Simulation summary

alpha-germanium nitride was studied in SevenNet-l3i5 (machine-learned potential), where its volume equals 12.8 Å³ per atom.
Fe2CoNi2 in R-3m, #166 (+1.5% biaxial strain in the (0001) plane) was studied in MEAM (force field), where its volume equals 11.5 Å³ per atom.
Within CHGNet 0.3.0 (machine-learned potential), Be3CdO4 in Pm, #6 (+3% biaxial strain in the (001) plane) is found to have a volume of 10.1 Å³ per atom.
Within MACE-MPA-0 (machine-learned potential), iron (Fe) in Im-3m, #229 (started as bcc) is found to have a volume of 11.9 Å³ per atom. When Fe (Im-3m) is measured, the volume is 11.73 Å³/atom (diffraction).